Computed values

InGe3C3N [Pm] by DFT-HSE06 => calculated smallest direct gap 3.16 eV, calculated energy gap including spin-orbit interaction 2.69 eV
VMnO4 [Imma] by r2SCAN+U => calculated smallest direct gap 1.76 eV
RhSbS [P213] by DFT-HSE06 => calculated smallest direct gap 1.82 eV, calculated energy gap including spin-orbit interaction 1.44 eV
In2Se5 [C2/m] by HSE06+D3 => calculated smallest direct gap 1.71 eV, calculated energy gap including spin-orbit interaction 1.41 eV, mass density 5.81 g/cm3, E_compound − E_competing phases 60 meV/atom
Ca3Ag2Zn2P4 [P-3m1] by DFT-HSE06 => calculated smallest direct gap 0.11 eV, calculated energy gap including spin-orbit interaction 0.11 eV, mass density 4.36 g/cm3, E_compound − E_competing phases 44 meV/atom
In2MgF8 [C2/m] by DFT-HSE06 => calculated smallest direct gap 6.43 eV
SnHgAg2Se2S2 [C2] by DFT-HSE06 => calculated smallest direct gap 0.85 eV
Ba2CdTeO6 [R-3] by r2SCANh => calculated smallest direct gap 2.88 eV, mass density 6.97 g/cm3, E_compound − E_competing phases -72 meV/atom; vs measured: Ba2CdTeO6 (I4/m): band gap = 3.3 eV (powder, diffuse reflectance)